RuBi2O5 in Pbcn, orthorhombic / a learned potential, on a structure that the potential relaxed and DFT didn't / volume of the MLFF-optimized structure without DFT optimization: 14.69 A^3/atom / ΔEf with both energy and relaxation from an ML potential instead of DFT: -0.997 eV atom⁻¹ / ΔE_MLIP vs. competing phases (MLIP-relaxed, not DFT-relaxed): 147 meV per atom
Mo2TiN4 in Pnnm, orthorhombic / a learned potential, on a structure that the potential relaxed and DFT didn't / volume of the MLFF-optimized structure without DFT optimization: 10.32 A^3/atom / ΔEf with both energy and relaxation from an ML potential instead of DFT: -0.845 eV atom⁻¹ / ΔE_MLIP vs. competing phases (MLIP-relaxed, not DFT-relaxed): -43 meV per atom
CdMnTiO4 in Pnma / a learned potential, on a structure that the potential relaxed and DFT didn't / volume of the MLFF-optimized structure without DFT optimization: 13.11 A^3/atom / ΔEf with both energy and relaxation from an ML potential instead of DFT: -2.334 eV atom⁻¹ / ΔE_MLIP vs. competing phases (MLIP-relaxed, not DFT-relaxed): 76 meV per atom
Ru4Si5 in P4/m, tetragonal / a learned potential, on a structure that the potential relaxed and DFT didn't / volume of the MLFF-optimized structure without DFT optimization: 13.20 A^3/atom / ΔEf with both energy and relaxation from an ML potential instead of DFT: -0.428 eV atom⁻¹ / ΔE_MLIP vs. competing phases (MLIP-relaxed, not DFT-relaxed): 211 meV per atom
P3N5 in P21/c, monoclinic / a learned potential, on a structure that the potential relaxed and DFT didn't / volume of the MLFF-optimized structure without DFT optimization: 10.95 A^3/atom / ΔEf with both energy and relaxation from an ML potential instead of DFT: -0.279 eV atom⁻¹ / ΔE_MLIP vs. competing phases (MLIP-relaxed, not DFT-relaxed): 38 meV per atom; vs observed: P3N5 (Imm2): volume = 9.25 Å³/atom (diffraction); P3N5 (phase not stated): formation enthalpy = -71.4 kcal/mol (298 K)
Mg2BN2F in R-3m, rhombohedral / a learned potential, on a structure that the potential relaxed and DFT didn't / volume of the MLFF-optimized structure without DFT optimization: 12.99 A^3/atom / ΔEf with both energy and relaxation from an ML potential instead of DFT: -1.738 eV atom⁻¹ / ΔE_MLIP vs. competing phases (MLIP-relaxed, not DFT-relaxed): 58 meV per atom
MgCN2HF in Pnma / a learned potential, on a structure that the potential relaxed and DFT didn't / volume of the MLFF-optimized structure without DFT optimization: 10.89 A^3/atom / ΔEf with both energy and relaxation from an ML potential instead of DFT: -1.159 eV atom⁻¹ / ΔE_MLIP vs. competing phases (MLIP-relaxed, not DFT-relaxed): 114 meV per atom
AlAu6Si in P1, triclinic / a learned potential, on a structure that the potential relaxed and DFT didn't / volume of the MLFF-optimized structure without DFT optimization: 16.97 A^3/atom / ΔEf with both energy and relaxation from an ML potential instead of DFT: -0.010 eV atom⁻¹ / ΔE_MLIP vs. competing phases (MLIP-relaxed, not DFT-relaxed): 117 meV per atom
TaPd2Ge3 in Pmmn / a learned potential, on a structure that the potential relaxed and DFT didn't / volume of the MLFF-optimized structure without DFT optimization: 16.36 A^3/atom / ΔEf with both energy and relaxation from an ML potential instead of DFT: -0.188 eV atom⁻¹ / ΔE_MLIP vs. competing phases (MLIP-relaxed, not DFT-relaxed): 274 meV per atom
Ru3MnMo3B3 in P63mc, hexagonal / a learned potential, on a structure that the potential relaxed and DFT didn't / volume of the MLFF-optimized structure without DFT optimization: 11.58 A^3/atom / ΔEf with both energy and relaxation from an ML potential instead of DFT: -0.232 eV atom⁻¹ / ΔE_MLIP vs. competing phases (MLIP-relaxed, not DFT-relaxed): 86 meV per atom
HfLa2O5 in C2/c, monoclinic / a learned potential, on a structure that the potential relaxed and DFT didn't / volume of the MLFF-optimized structure without DFT optimization: 14.04 A^3/atom / ΔEf with both energy and relaxation from an ML potential instead of DFT: -3.850 eV atom⁻¹ / ΔE_MLIP vs. competing phases (MLIP-relaxed, not DFT-relaxed): 32 meV per atom
GaNiSbS4 in Pnma, orthorhombic / a learned potential, on a structure that the potential relaxed and DFT didn't / volume of the MLFF-optimized structure without DFT optimization: 20.16 A^3/atom / ΔEf with both energy and relaxation from an ML potential instead of DFT: -0.494 eV atom⁻¹ / ΔE_MLIP vs. competing phases (MLIP-relaxed, not DFT-relaxed): 73 meV per atom
CoVB4 in R-3m, rhombohedral / a learned potential, on a structure that the potential relaxed and DFT didn't / volume of the MLFF-optimized structure without DFT optimization: 7.64 A^3/atom / ΔEf with both energy and relaxation from an ML potential instead of DFT: -0.400 eV atom⁻¹ / ΔE_MLIP vs. competing phases (MLIP-relaxed, not DFT-relaxed): 89 meV per atom
Ga2Se3 in C2221 / a learned potential, on a structure that the potential relaxed and DFT didn't / volume of the MLFF-optimized structure without DFT optimization: 24.83 A^3/atom / ΔEf with both energy and relaxation from an ML potential instead of DFT: -0.666 eV atom⁻¹ / ΔE_MLIP vs. competing phases (MLIP-relaxed, not DFT-relaxed): 83 meV per atom; vs observed: Ga2Se3 (Cc): volume = 24.56 Å³/atom (diffraction); Ga2Se3 (phase not stated): formation enthalpy = -406 kJ/mol (298 K, emf cell)
Be8MgC3N2 in P-3m1, trigonal / a learned potential, on a structure that the potential relaxed and DFT didn't / volume of the MLFF-optimized structure without DFT optimization: 7.00 A^3/atom / ΔEf with both energy and relaxation from an ML potential instead of DFT: -0.648 eV atom⁻¹ / ΔE_MLIP vs. competing phases (MLIP-relaxed, not DFT-relaxed): 12 meV per atom
Al2GaTe4 in C2/m, monoclinic / a learned potential, on a structure that the potential relaxed and DFT didn't / volume of the MLFF-optimized structure without DFT optimization: 36.04 A^3/atom / ΔEf with both energy and relaxation from an ML potential instead of DFT: -0.310 eV atom⁻¹ / ΔE_MLIP vs. competing phases (MLIP-relaxed, not DFT-relaxed): 222 meV per atom